Calculated properties

stishovite (SiO2) (P42/mnm), Pd substituting for Si, 1 in 8; mBJ; calculated maximum gap around the Fermi energy: 2.991 eV; calculated highest occupied to lowest unoccupied eigenvalue gap: 2.453 eV; vs measured: undoped SiO2 (P42/mnm): optical gap 8.75 eV (single crystal, 290 K, optical absorption threshold)
trigonal SrAlGeH (P3m1, no. 156); DFT-PBEsol; calculated maximum gap around the Fermi energy: 0.498 eV; calculated highest occupied to lowest unoccupied eigenvalue gap: 0.498 eV
Na2CO3 (P-1), neutral O vacancy (site 1 of 2), 36-atom cell; HSE06@PBE; calculated maximum gap around the Fermi energy: 4.188 eV; calculated highest occupied to lowest unoccupied eigenvalue gap: 4.188 eV
In2ScAlO6 (P-6m2), neutral Sc vacancy, 40-atom cell; DFT-PBEsol; calculated maximum gap around the Fermi energy: 1.691 eV; calculated highest occupied to lowest unoccupied eigenvalue gap: 0.000 eV
rhombohedral InSe, Se-site S (site 1 of 2), substitution level 1/14; PBEsol+D3(BJ); calculated maximum gap around the Fermi energy: 0.221 eV; calculated highest occupied to lowest unoccupied eigenvalue gap: 0.221 eV; vs measured: undoped InSe (rhombohedral, R3m): band gap 1.32 eV (indirect)
trigonal MgCdSTe (P3m1, no. 156), biaxially strained by +1% in the ordered crystal's own (0001) plane; DFT-PBE; calculated maximum gap around the Fermi energy: 0.656 eV; calculated highest occupied to lowest unoccupied eigenvalue gap: 0.656 eV
HfSnSi2O8 (I-4m2), B substituting for Si (site 1 of 2), 1 in 6; DFT-PBE; calculated maximum gap around the Fermi energy: 2.534 eV; calculated highest occupied to lowest unoccupied eigenvalue gap: 0.167 eV
rhombohedral B₆P (R3̄m, no. 166), P-site Si, substitution level 1/4; PBEsol+D3(BJ); calculated maximum gap around the Fermi energy: 2.358 eV; calculated highest occupied to lowest unoccupied eigenvalue gap: 0.000 eV; vs measured: undoped B6P (R-3m): band gap 3.35 eV
SbRhS4, Bi substituting for S (next to 3 Rh) in a sheet, 12.5% Bi; DFT-PBEsol; calculated maximum gap around the Fermi energy: 0.265 eV; calculated highest occupied to lowest unoccupied eigenvalue gap: 0.000 eV
trigonal Cd₂Zn₂S₃Se (P3m1, no. 156); PBE+D3(BJ); calculated maximum gap around the Fermi energy: 0.836 eV; calculated highest occupied to lowest unoccupied eigenvalue gap: 0.836 eV
rhombohedral CdZn₂In₂O₆ (R3m, no. 160), Zn-site Mg (site 1 of 2), substitution level 1/8; vdW-DF-cx; calculated maximum gap around the Fermi energy: 0.573 eV; calculated highest occupied to lowest unoccupied eigenvalue gap: 0.573 eV
monoclinic YNbO₄ (P2/c, no. 13), Y-site Pb, substitution level 1/4; DFT-PBEsol; calculated maximum gap around the Fermi energy: 2.003 eV; calculated highest occupied to lowest unoccupied eigenvalue gap: 0.000 eV; vs measured: undoped YNbO4 (C2/c): band gap 4.1 eV
tetragonal SrCa₃Hg₂Sn₂ (P4̄m2, no. 115), neutral antisite Sr on the Ca sublattice (site 2 of 3), 32-atom host supercell; PBE0@PBE; calculated maximum gap around the Fermi energy: 0.759 eV; calculated highest occupied to lowest unoccupied eigenvalue gap: 0.759 eV
monoclinic Mo₄S₃Te₅ (Pm, no. 6); r²SCAN+rVV10; calculated maximum gap around the Fermi energy: 0.768 eV; calculated highest occupied to lowest unoccupied eigenvalue gap: 0.768 eV
monoclinic Sc₃InN₄ (P2/c, no. 13), Sc-site Ca (site 3 of 3), 8.33% Ca substitution; SCAN; calculated maximum gap around the Fermi energy: 1.566 eV; calculated highest occupied to lowest unoccupied eigenvalue gap: 0.000 eV
orthorhombic InAlPAs (Pmm2, no. 25); HSE06@PBE; calculated maximum gap around the Fermi energy: 1.558 eV; calculated highest occupied to lowest unoccupied eigenvalue gap: 1.558 eV
monoclinic GeSiO₄ (P2₁/c, no. 14), Ge-site Cr, substitution level 1/8; DFT-HSE06 (remark: doubtful); calculated maximum gap around the Fermi energy: 1.898 eV
wurtzite AlN (P6₃mc, no. 186), Al-site Ge, 1-in-18 doping, with -0.5% equibiaxial strain parallel to (0001); DFT (LDA); calculated maximum gap around the Fermi energy: 3.552 eV; calculated highest occupied to lowest unoccupied eigenvalue gap: 0.000 eV; vs measured: undoped AlN (2H, P63mc): band gap 6.2 eV (direct)
Ge3Si3N8 (P-6); DFT-HSE06; calculated maximum gap around the Fermi energy: 4.837 eV; calculated highest occupied to lowest unoccupied eigenvalue gap: 4.837 eV
AlB5As6 (Pm), neutral As vacancy (site 4 of 6), 24-atom cell; HSEsol; calculated maximum gap around the Fermi energy: 0.277 eV; calculated highest occupied to lowest unoccupied eigenvalue gap: 0.000 eV
monoclinic Mo₄SSe₇ (Pm, no. 6), neutral antisite S on the Se sublattice (site 4 of 7), 24-atom host supercell; DFT (LDA); calculated maximum gap around the Fermi energy: 0.787 eV; calculated highest occupied to lowest unoccupied eigenvalue gap: 0.787 eV
In2GaAlN4 (I-4), neutral Al-on-In antisite (site 2 of 2), 32-atom cell; PW91; calculated maximum gap around the Fermi energy: 1.124 eV; calculated highest occupied to lowest unoccupied eigenvalue gap: 1.124 eV
ScInN2 (P-3m1); DFT-HSE06; calculated maximum gap around the Fermi energy: 1.789 eV; calculated highest occupied to lowest unoccupied eigenvalue gap: 1.789 eV
orthorhombic SnGeSi₂O₈ (Cmm2, no. 35); PBE0; calculated maximum gap around the Fermi energy: 5.127 eV; calculated highest occupied to lowest unoccupied eigenvalue gap: 5.127 eV